Calculated properties

Formula  Space group  System  Functional  Remark  Result  measured
InRuO3  Pnma  -  SevenNet-0 (machine-learned potential)  -  lowest optical phonon frequency at Γ (imaginary shown as negative) 58.93 cm-1  -
ZnI2 (zinc iodide)  -  nanosheet  DFT-LDA  -  conduction band minimum below the vacuum level 4.2 eV  -
Bi3NbO7  C2221  +0.8% biaxial strain parallel to (010)  r2SCAN meta-GGA  -  longest O–neighbour distance in the first coordination sphere 2.468 Å; strain component in the direction normal to (010) -0.698 %  -
YScSe  P4/nmm  -0.8% biaxial strain parallel to (001)  r2SCAN meta-GGA  -  density of states within about 0.2 eV of the Fermi energy 0.751 states/eV per atom; total energy per atom referenced to zero strain 1.582 meV/atom; mean biaxial stress (tension positive) -1.414 GPa  -
Sn3SeTe2  P-3m1  ordering with P-3m1 symmetry, 17% of pairs unlike  SOGGA  -  enthalpy of formation -0.3 eV/atom  -
CuAg6Sb2  P-62m  -  DFT-LDA  doubtful: it includes the strain energy of another functional's geometry  enthalpy of formation 0.2 eV/atom  -
Cd3SnF2  Cmcm  pressurized to 1 GPa  HSE06 hybrid DFT  -  calculated VBM–CBM gap 0.0 eV  -
Co2NiSn  P4/mmm  -  DFT (PBEsol)  doubtful: it relaxed to a cell whose proportions differ from the given one's by over 8%  bulk modulus K 196 GPa  -
Si4AsN3O2  Cc  ordering with P1 symmetry, 31% of pairs unlike  HSE06 hybrid DFT  -  enthalpy of formation -1.4 eV/atom  -
K7In5Sb4O16  P2  -  r2SCAN meta-GGA  doubtful  hole effective mass m_h* harmonically averaged over directions 1.806 m0  -
MgCdTe2  Amm2  -  DFT (PBEsol)  -  median of the energy distribution of optical transitions 4.406 eV  -
InAl3P3As  Pmm2  -  MS2  -  mean atomic volume 22 Å³/atom  -
C18H10Te4  P-1  pressurized to 3 GPa  r2SCAN+D3(BJ)  -  a-axis lattice constant 6.562 Å; c-axis length 8.244 Å; volumetric mass density 3.434 g/cc; nearest-neighbor distance averaged over all atoms 1.283 Å; shortest H–neighbor distance in the first coordination shell 1.076 Å; longest H–neighbour distance in the first coordination sphere 1.088 Å  -
PtPd2Ni6  C2/m  -  AM05  -  magnetic moment per atom 0.6 μ_B/atom  -
Al3N2As  I-4m2  +1.5% biaxial strain parallel to (001)  r2SCAN meta-GGA  -  a-axis lattice constant 3.485 Å; c-axis length 13.60 Å; volumetric mass density 3.697 g/cc; nearest-neighbor distance averaged over all atoms 2.028 Å; shortest As–neighbor distance in the first coordination shell 2.345 Å; longest As–neighbour distance in the first coordination sphere 2.345 Å  -
Cd2Zn5Te7  R3m  -  PET-OMAD-S (machine-learned potential)  -  mean atomic volume 30 Å³/atom  -
MgIn2CdCl6  R3  -  HSE06 hybrid DFT  -  calculated VBM–CBM gap 3.4 eV  -
6R-tantalum diselenide  R3m  (0001) biaxial strain, ε_∥ = +1%, ε_⊥ = 0  r2SCAN+D3(BJ)  -  calculated VBM–CBM gap 0.0 eV  unstrained TaSe2 (P63/mmc): band gap = 0 eV (a metal, no gap)
Ti8Ru3Cu5  P4mm  -  optB86b-vdW  doubtful: it includes the strain energy of another functional's geometry  enthalpy of formation -0.2 eV/atom  -
C4H5ClN2O4  P21/c  pressurized to 1.5 GPa  r2SCAN+D3(BJ)  doubtful: the result may have an error that comes from the set-up or the analysis  average electron effective mass 4.03 m0  -
NiCu2Al4  Cmmm  on the lattice of IrCu2Al4  BEEF-vdW  -  density of states within about 0.2 eV of the Fermi energy 0.209 states/eV per atom; G_VRH 62.86 GPa; isotropic Young's modulus in the Voigt–Reuss–Hill (VRH) scheme 154.6 GPa; Voigt-Reuss-Hill Poisson ratio ν_VRH 0.229; isotropic aggregate V_P 6.163 km s⁻¹; polycrystalline shear wave velocity 3.652 km s⁻¹  -
SrB2O4 (strontium metaborate)  Cccm  -  r2SCAN-L  doubtful: it includes the strain energy of another functional's geometry  enthalpy of formation -2.7 eV/atom  -
C7BrF4N  Pna21  pressurized to 4 GPa  r2SCAN+D3(BJ)+SOC  -  hole effective mass m_h* harmonically averaged over directions 1.853 m0  -
VAs (vanadium arsenide)  I41md  -  GAM  -  bulk modulus K 146 GPa  -